First-principles data

Experiment gives MgSe (zinc blende, F-43m) a band gap of 4.05 eV (300 K). At the DFT-LDA level, wurtzite magnesium selenide shows a calculated E_g (direct) of 2.539 eV.
At the DFT (PBEsol) level, TlBiTe2 (R-3m) shows a calculated E_g (direct) of 0.221 eV.
According to HSE06 hybrid DFT, tetragonal B₃N₂As (I4̄m2) (-1.6% biaxial strain in the (001) plane) has a calculated E_g (direct) of 1.794 eV.
According to HSE06 hybrid DFT, tetragonal ordered AlAs₀.₅Sb₀.₅ (P4̄m2) (-2.4% uniaxial strain along [001]) has a calculated E_g (direct) of 1.377 eV.
At the DFT-LDA level, tetragonal Al₂ScInN₄ (P4mm) shows a calculated E_g (direct) of 0.695 eV.
Experiment gives KBiS2 (alloy, Fm-3m) a band gap of 1.23 eV (diffuse reflectance). According to GW (G0W0@PBEsol), rhombohedral potassium bismuth disulfide (R3̄m) has a calculated E_g (direct) of 2.529 eV.
Experimentally, BN (hexagonal layered, P63/mmc) has a smallest direct gap of 6.36 eV (film, 300 K, photocurrent excitation spectroscopy). At the HSE06@PBE level, w-boron nitride (P6₃mc) (+0.8% biaxial strain in the (11-20) plane) shows a calculated E_g (direct) of 9.904 eV.
In the lab, LiCl (Fm-3m) shows a band gap of 9.4 eV (rock salt, mostly low-temperature values). At the HSE06+D3(BJ) level, rock-salt LiCl (Fm-3m) shows a calculated E_g (direct) of 7.998 eV.
According to HSE06 hybrid DFT, trigonal CaMg₂Sb₂ (P3̄m1) has a calculated E_g (direct) of 2.022 eV.
Experimentally, SrSe (Fm-3m) has a smallest direct gap of 4.47 eV (NaCl type, single crystal, 2 K, direct gap at X point). According to GW (G0W0@LDA), NaCl-type strontium monoselenide has a calculated E_g (direct) of 3.954 eV.
According to HSE03, sperrylite (platinum diarsenide) has a calculated E_g (direct) of 1.346 eV.
According to WC, rhombohedral Ca₂PI (R3̄m) has a calculated E_g (direct) of 1.764 eV.
In experiments on unstrained MgO (magnesia, Fm-3m), the band gap is 7.8 eV. At the DFT (PBEsol) level, wurtzite magnesia (P6₃mc) (on the lattice of ZnO) shows a calculated E_g (direct) of 3.575 eV.
According to DFT (PBE), wurtzite Si₀.₅Ge₀.₅ (P6₃mc) (-1.6% biaxial strain in the (0001) plane) has a calculated E_g (direct) of 0.832 eV.
At the HSE06 hybrid DFT level, antifluorite Rb2S (Fm-3m) shows a calculated E_g (direct) of 3.446 eV.
When ZnS (β, F-43m) at ambient pressure is measured, the band gap is 3.54 eV (300 K). According to HSE06@PBE, zinc-blende ZnS (at 5 GPa) has a calculated E_g (direct) of 3.713 eV.